Calculated properties

r2SCAN meta-GGA predicts that cubic InBa2PO6 [Fm-3m] has an average volume per atom of 12.4 Å3/atom.
r2SCAN meta-GGA gives trigonal ordered W0.75Mo0.25N [P3m1] an average volume per atom of 11.8 Å3/atom.
DFT (PBEsol) gives cubic LuSr2PO6 [Fm-3m] (C2/m starting geometry) an average volume per atom of 11.6 Å3/atom.
DFT (PBEsol) predicts that orthorhombic ZrS2 [Pbca] has an average volume per atom of 19.3 Å3/atom.
Experiment gives PtS (P42/mmc) a volume of 18.36 Å³/atom (diffraction). GFN1-xTB (tight binding) gives PtS [P42/mmc] (remark: doubtful: it relaxed to a cell whose proportions differ from the given one's by over 8%) an average volume per atom of 18.6 Å3/atom.
SevenNet-l3i5 (machine-learned potential) predicts that Sr2CuS3 [Immm] has an average volume per atom of 24.1 Å3/atom.
DFT-LDA gives tetragonal CuNiS2 [P-4m2] an average volume per atom of 15.5 Å3/atom.
DFT-LDA gives tetragonal Ga4NAs2Sb [I-42m] (P = 1 GPa) an average volume per atom of 19.8 Å3/atom.
r2SCAN meta-GGA predicts that cubic CdPtNbLi [F-43m] has an average volume per atom of 16.0 Å3/atom.
optB88-vdW gives rhombohedral ordered Mg0.5Hg0.5O [R-3m] (P = 4 GPa) an average volume per atom of 13.3 Å3/atom.
MACE-MPA-0 (machine-learned potential) gives rhombohedral ZnYPO [R-3m] an average volume per atom of 16.9 Å3/atom.
HSE06 hybrid DFT gives rhombohedral RhKF6 [R-3] (P = 5 GPa) an average volume per atom of 12.9 Å3/atom.